Computed values

When ZrHf3N4 (Pm-3m) is calculated with GGA-PBEsol (remark: without LO-TO splitting), the highest optical phonon frequency at Γ is 528 1/cm.

When otavite (cadmium carbonate) is calculated with GGA-PBEsol (remark: without LO-TO splitting), the highest optical phonon frequency at Γ is 1389 1/cm. Experiment gives CdCO3 (R-3c) a highest zone-centre phonon of 1393 cm⁻¹ (powder, Raman at ambient conditions).

When antifluorite lithium telluride (Fm-3m) (+2.4% [111] uniaxial strain) is calculated with GGA-PBEsol (remark: without LO-TO splitting), the highest optical phonon frequency at Γ is 304 1/cm.

When B2 RuZr ((001)-plane biaxial strain: -1.5%) is calculated with GGA-PBEsol (remark: without LO-TO splitting), the highest optical phonon frequency at Γ is 198 1/cm.

When α-zirconium monosilicide (Pnma) is calculated with PET-OMAD-S (machine-learned potential) (remark: without LO-TO splitting), the highest optical phonon frequency at Γ is 391 1/cm.

When rock-salt strontium oxide ((001)-plane biaxial strain: -1%) is calculated with GGA-PBEsol (remark: without LO-TO splitting), the highest optical phonon frequency at Γ is 226 1/cm. In the lab, unstrained SrO (Fm-3m) shows a highest zone-centre phonon of 224 cm⁻¹.

When B2 cobalt aluminide (Pm-3m) (at p = 12 GPa) is calculated with EAM (force field) (remark: without LO-TO splitting), the highest optical phonon frequency at Γ is 432 1/cm.

When L12 ScAl3 (Pm-3m) is calculated with GGA-PBE (remark: without LO-TO splitting), the highest optical phonon frequency at Γ is 329 1/cm.

When Al2AsSb (P-4m2) ((001)-plane biaxial strain: +1%) is calculated with rSCAN (remark: without LO-TO splitting), the highest optical phonon frequency at Γ is 358 1/cm.

We ran GGA-PBEsol on Heusler SnPd2Y (remark: without LO-TO splitting) and found that its highest optical phonon frequency at Γ is 174 1/cm.

We ran GGA-PBEsol on Al2GaBN4 (I-42m) (remark: without LO-TO splitting) and found that its highest optical phonon frequency at Γ is 807 1/cm.

We ran GGA-PBEsol on frankdicksonite (barium fluoride) (remark: without LO-TO splitting) and found that its highest optical phonon frequency at Γ is 243 1/cm. Experiment gives it a highest zone-centre phonon of 240.9 cm⁻¹ (fluorite, single crystal, 300 K, Raman spectroscopy).

We ran MACE-MPA-0 (machine-learned potential) on palladium silicide (Fm-3m) (remark: without LO-TO splitting) and found that its highest optical phonon frequency at Γ is 293 1/cm.

We ran GGA-PBEsol on antiperovskite K3BrO (remark: without LO-TO splitting) and found that its highest optical phonon frequency at Γ is 246 1/cm.

We ran GGA-PBEsol on rock-salt barium selenide (-3% [111] uniaxial strain) (remark: without LO-TO splitting) and found that its highest optical phonon frequency at Γ is 111 1/cm. In the lab, unstrained BaSe (Fm-3m) shows a highest zone-centre phonon of 100 cm⁻¹ (infrared reflection TO mode).

When cubic strontium chloride ((001)-plane biaxial strain: +2%) is calculated with DFT-LDA (remark: without LO-TO splitting), the highest optical phonon frequency at Γ is 198 1/cm.

We ran GGA-PBEsol on AlB2N3 (I-4m2) ((100)-plane biaxial strain: -0.5%) (remark: without LO-TO splitting) and found that its highest optical phonon frequency at Γ is 1112 1/cm.

We ran PET-OMAD-S (machine-learned potential) on zircon-type scandium phosphate (I41/amd) (remark: without LO-TO splitting) and found that its highest optical phonon frequency at Γ is 1052 1/cm.

We ran PET-OMAD-S (machine-learned potential) on 3R-CuScO2 (remark: without LO-TO splitting) and found that its highest optical phonon frequency at Γ is 687 1/cm.

We ran EAM (force field) on PtCuAg (F-43m) (remark: without LO-TO splitting) and found that its highest optical phonon frequency at Γ is 229 1/cm.

We ran BLYP+D3(BJ) on Ba2PI (R-3m) (remark: without LO-TO splitting) and found that its highest optical phonon frequency at Γ is 217 1/cm.

We ran GGA-PBEsol on wurtzite gallium nitride (P63mc) ((11-20)-plane biaxial strain: -1.6%) (remark: without LO-TO splitting) and found that its highest optical phonon frequency at Γ is 702 1/cm. When unstrained GaN (P63mc) is measured, the highest zone-centre phonon is 692 cm⁻¹ (300 K, inelastic x-ray scattering).

We ran r2SCAN meta-GGA on LiAg (Pm-3m) (on the lattice of MgAg) (remark: without LO-TO splitting) and found that its highest optical phonon frequency at Γ is 254 1/cm.

When VTaNbC2 (R3m) is calculated with GGA-PBEsol (remark: without LO-TO splitting), the highest optical phonon frequency at Γ is 671 1/cm.

When rock-salt zinc oxide (Fm-3m) (at p = 6 GPa) is calculated with PET-OMAD-S (machine-learned potential) (remark: without LO-TO splitting), the highest optical phonon frequency at Γ is 278 1/cm. As measured, ZnO (P63mc) at ambient pressure has a highest zone-centre phonon of 551.7 cm⁻¹ (single crystal, 10 K, inelastic neutron scattering).

When pyrite-type iron ditelluride is calculated with PET-OMAD-S (machine-learned potential) (remark: without LO-TO splitting), the highest optical phonon frequency at Γ is 251 1/cm.

When GaAuO2 (P63/mmc) is calculated with GGA-PBEsol (remark: without LO-TO splitting), the highest optical phonon frequency at Γ is 694 1/cm.

When B2 RuAl (Pm-3m) is calculated with GGA-PBE (remark: without LO-TO splitting), the highest optical phonon frequency at Γ is 309 1/cm.

When Ag2CuSn (I-4m2) is calculated with GGA-PBEsol (remark: without LO-TO splitting), the highest optical phonon frequency at Γ is 167 1/cm.

When delafossite CuLaO2 (R-3m) is calculated with GGA-PBEsol (remark: without LO-TO splitting), the highest optical phonon frequency at Γ is 648 1/cm. As measured, CuLaO2 (R-3m) has a highest zone-centre phonon of 652 cm⁻¹ (3-layer polytype, powder, Raman).

We ran GGA-PBEsol on AlGa2InAs4 (P-42m) (remark: without LO-TO splitting) and found that its highest optical phonon frequency at Γ is 348 1/cm.

We ran PET-OMAD-S (machine-learned potential) on cubic lithium sulfide (at p = 10 GPa) (remark: without LO-TO splitting) and found that its highest optical phonon frequency at Γ is 481 1/cm. In the lab, Li2S (Fm-3m) at ambient pressure shows a highest zone-centre phonon of 373 cm⁻¹ (powder, Raman spectroscopy).